Simulation summary

## hexagonal diamond Si, (10-10) biaxial strain, ε = -0.5%
LAK results
remark: without LO-TO splitting
highest-frequency Γ mode without LO–TO splitting: 525 cm⁻¹
measured: unstrained Si (4-layer polytype, P63/mmc): highest zone-centre phonon = 516 cm⁻¹ (powder, Raman at room temperature)

## ordered Hf0.5Ti0.5Si (Pmn21), uniaxially strained by -1% along [100]
GGA-PBEsol results
lattice parameter a: 3.650 Å
b-axis lattice constant: 6.672 Å
lattice parameter c: 5.106 Å
ρ_calc: 7.546 g/cm^3
mean NN distance: 2.506 Å
minimum first-shell distance around Hf: 2.654 Å

## CoNiCuAl (P4mm), lattice parameters set to IrNiCuAl values
GGA-PBEsol results
magnetic moment: 0.44 Bohr magnetons per atom

## Ta3Nb2C5 (C2/m), -1% biaxial strain in the (001) plane
GGA-PBEsol results
lattice parameter a: 10.33 Å
b-axis lattice constant: 3.110 Å
lattice parameter c: 7.733 Å
ρ_calc: 12.10 g/cm^3
mean NN distance: 2.201 Å
minimum first-shell distance around Ta: 2.196 Å